DFT results

| Formula | Symmetry | Theory | Formation enthalpy [eV per atom] | measured |
|---|---|---|---|---|
| monoclinic Cd₁₅Zn₁₆HfSiTe₃₁ | #8 | r2SCAN meta-GGA | -0.5 | - |
| monoclinic Y₄Sc₃S₈ | #12 | r2SCAN meta-GGA | -2.3 | - |
| orthorhombic Li₄CdZnIn₄Se₄S₆ | #26 | r2SCAN+rVV10 | -1.0 | - |
| B2 YIr | #221 | r2SCAN meta-GGA | -0.9 | formation enthalpy -132 kJ/mol (powder, direct synthesis calorimetry at 1473 K) |
| hexagonal Sc₂Hf₃B₂C₄ | #194 | r2SCAN meta-GGA | -0.9 | - |
| β-K2SO4-type Rb₂MoO₄ | - | DFT (PBEsol) | -2.1 | Rb2MoO4 (C2/m): formation enthalpy -1493.7 kJ/mol |
| Ra2MgH2S2 | Pnma | HSE06 hybrid DFT | -1.3 | - |
| monoclinic Cs₃Bi₂Ta₃O₁₂ | #11 | r2SCAN+rVV10 | -2.4 | - |
| wolframite InTaO4 | P2/c | r2SCAN meta-GGA | -2.6 | - |
| orthorhombic K₂Pt₈Ge | #38 | DFT (PBEsol) | -0.1 | - |
| Pt2SnSb | P21/m | r2SCAN meta-GGA | -0.4 | - |
| tetragonal TlBa₄Mo₅O₂₀ | #88 | r2SCAN+U | -2.4 | - |
| Ba2Pt3O8 | C2/m | r2SCAN meta-GGA | -1.4 | - |
| monoclinic SbO(AsO₄) | #14 | r2SCAN+rVV10 | -1.4 | - |
| MgPdTeO6 | P312 | r2SCANh | -1.3 | - |
| orthorhombic Na₂La₂Ag(BO₃)₃ | #46 | r2SCAN meta-GGA | -2.7 | - |
| monoclinic NdSm₂Ta₃O₁₂ | #13 | r2SCAN meta-GGA | -3.5 | - |
| orthorhombic Ba₃AuO₄ | #65 | r2SCAN+rVV10 | -2.3 | - |
| monoclinic ScHf₄Ti₄N₁₁ | #12 | r2SCAN meta-GGA | -1.9 | - |
| monoclinic NaBa₇Sr₁₆Fe₁₆N₃₂ | #6 | r2SCAN meta-GGA | -0.6 | - |
| orthorhombic Ti₃WN₆ | #43 | r2SCAN meta-GGA | -1.1 | - |
| rhombohedral Ti₄GaC₃Bi | #160 | r2SCAN meta-GGA | -0.7 | - |
| rhombohedral BeCo₂Al₆O₁₂ | #166 | r2SCAN+U | -3.0 | - |
| hexagonal YCuO₃ | #194 | r2SCAN+U | -2.2 | - |